DFT results

With PBEsol, we obtain for zinc-blende Si0.5Ge0.5 in F-43m (at a pressure of 1.5 GPa) an electron effective mass of 0.26 mₑ. With PBE, we obtain for ordered K0.75Li0.25Br in Pm-3m an electron effective mass of 0.43 mₑ. As measured, unstrained InP (F-43m) has an electron mass of 0.077 m_e (conductivity). Calculations on indium(III) phosphide (ε_[110] = -2.4%, uniaxial) with TPSS yield an electron effective mass of 0.05 mₑ. With PBEsol, we obtain for CaF2 in Fm-3m (-3% biaxial strain in the (001) plane, other dimensions held) an electron effective mass of 0.55 mₑ. Calculations on ceria (cerium(IV) oxide) (ε_[111] = -1%, uniaxial) with LAK (remark: doubtful) yield an electron effective mass of 3.52 mₑ. With PBEsol, we obtain for Al2BGaN4 in I-42m an electron effective mass of 0.38 mₑ. With PBEsol, we obtain for ordered Ga0.5Al0.5N in R3m (+1.6% biaxial strain parallel to (0001), zero out-of-plane strain) an electron effective mass of 0.21 mₑ. With PBEsol, we obtain for ordered Ge0.25Si0.75 in P3m1 (+1.6% biaxial strain parallel to (0001), zero out-of-plane strain) (remark: doubtful: the gap is so narrow that the bands may be inverted) an electron effective mass of 0.28 mₑ. In experiments on BP (F-43m), the electron mass is 0.67 m_e (zincblende, 300 K). With r2SCAN, we obtain for zinc-blende boron monophosphide in F-43m an electron effective mass of 0.30 mₑ. With LDA, we obtain for löllingite (iron diarsenide) (ε_[100] = -1.5%, uniaxial) (remark: doubtful: the gap is so narrow that the bands may be inverted) an electron effective mass of 1.61 mₑ. Experiment gives unstrained ZnSe (F-43m) an electron mass of 0.13 m_e. With rSCAN, we obtain for zinc(II) selenide (ε_[001] = -1%, uniaxial) an electron effective mass of 0.13 mₑ. With PBEsol, we obtain for C2SnTi in P-4m2 an electron effective mass of 0.36 mₑ. Calculations on FISr in P4/nmm (lattice parameters set to BaFI values) with rev-vdW-DF2 yield an electron effective mass of 0.29 mₑ. With PBE, we obtain for ordered Ga0.5Al0.5P in P-4m2 (remark: doubtful) an electron effective mass of 0.35 mₑ. Calculations on Al2GaPSb2 in Cm (lattice parameters set to GaAl2AsSb2 values) with LDA yield an electron effective mass of 0.21 mₑ. With PBE, we obtain for cubic BAs in F-43m (+2% biaxial strain in the (001) plane) an electron effective mass of 0.31 mₑ. Calculations on Li2MgO2 in P-3m1 with PBE+D3(BJ) yield an electron effective mass of 0.54 mₑ. With MS2, we obtain for C2SiTi in P3m1 (ε_[11-20] = +1.5%, uniaxial) (remark: doubtful: the k-points may have missed a band edge, or a crossing of bands) an electron effective mass of 0.31 mₑ. Calculations on delafossite CuO2Sc in R-3m with PBE yield an electron effective mass of 0.71 mₑ. Calculations on ScGaAlN3 in I4mm with LDA (remark: doubtful) yield an electron effective mass of 0.24 mₑ. Calculations on wurtzite beryllia (at a pressure of 12 GPa) with WC yield an electron effective mass of 0.58 mₑ. With revTPSS, we obtain for ordered InP0.75As0.25 in I-42m an electron effective mass of 0.04 mₑ. Calculations on akimotoite (magnesium metasilicate) in R-3 (at a pressure of 3 GPa) with BLYP yield an electron effective mass of 0.40 mₑ. Calculations on ordered KI0.25Cl0.75 in Pm-3m with r2SCAN+D4 yield an electron effective mass of 0.42 mₑ.